Computed values

Nb2TaC3 (space group P-3m1, trigonal), on the lattice of Hf2TaC3 by DFT (PBEsol) => phonon-limited resistivity at 300 K 31.4 μΩ cm
RbInTe2 (space group I4/mcm, tetragonal) by DFT (PBEsol) => elastic constant C13 8.04 GPa, elastic constant C33 49.08 GPa, elastic constant C44 9.21 GPa, Poisson's ratio (Hill average) 0.252, longitudinal speed of sound in a polycrystal 2.450 km/s, transverse speed of sound in a polycrystal 1.412 km/s
Cu2InGaO4 (space group R-3m, rhombohedral) by DFT (LDA) => mean electron mass 0.46 m_e
W2IrCu (space group Pmm2) by WC => density of states within about 0.2 eV of the Fermi level 0.650 states/eV per atom, mean Fermi velocity 4.002 10⁵ m/s
c-boron monophosphide, -1% uniaxial strain along [111] by GLLB-SC => calculated smallest direct gap 3.956 eV; vs observed: BP (F-43m): smallest direct gap 4.25 eV (film, photo- and electroreflectance)
zinc-blende indium monophosphide, at 3 GPa by HSE06@PBE => calculated smallest direct gap 1.587 eV; vs observed: InP (cubic (-43m), F-43m) at ambient pressure: band gap 1.35 eV
AuCu3-type YIn3, -1.5% biaxial strain in the (001) plane by DFT (PBEsol) => density 7.715 g/cm³, mean distance to the nearest neighbour 3.180 Å, shortest distance from In to its first shell of neighbours 3.180 Å, longest distance from In to its first shell of neighbours 3.221 Å, strain normal to the (001) plane 1.023 %
diamond cubic elemental silicon (space group Fd-3m, cubic), at 2 GPa by PET-OMAD-S (machine-learned potential) => shear modulus (Hill average) 50.85 GPa, Young's modulus (Hill average) 129.7 GPa, elastic constant C11 145.6 GPa, elastic constant C12 71.74 GPa, elastic constant C44 63.04 GPa, Poisson's ratio (Hill average) 0.276; vs observed: Si (Fd-3m) at ambient pressure: shear modulus 68.1 GPa (isotropic-solid value), Young's modulus 162 GPa, C12 64 GPa (single crystal, 300 K), Poisson's ratio 0.28 (298 K); Si (cubic, Fd-3m) at ambient pressure: C44 80 GPa; Si (diamond cubic, Fd-3m): C11 165.8 GPa (single crystal, 298 K, p-type, 410 ohm cm)
zinc-blende aluminum monophosphide, at 4 GPa by PBEsol+D3 => hole mass (harmonic mean over directions) 0.356 m_e
alpha-lithium aluminium oxide (space group R-3m, rhombohedral) by rigid-ion Morse (force field) => volume 7.9 Å³/atom; vs observed: LiAlO2 (P41212): volume 10.43 Å³/atom (345 K, diffraction)
VCd3 (space group I4/mmm, tetragonal), on the lattice of VAl3 by DFT (PBEsol) => mean distance to the nearest neighbour 2.643 Å, mean distance from the Cd site to its 12 nearest neighbours 2.736 Å
NiCu2In (space group F-43m, cubic), on the lattice of NiCu2Al by DFT (PBEsol) => net moment 0.00 μB/atom